ilmenite-type cobalt metatitanate by HSEsol → optical permittivity ε_opt 5.28; vs measured: electronic permittivity 5.18 (ilmenite, single crystal, in the basal plane, 300 K, far-infrared reflectivity fit)
alpha-magnesium dihydride in P4₂/mnm, no. 136, at the r²SCAN equilibrium geometry by r2SCAN0 → calculated electronic band gap 6.00 eV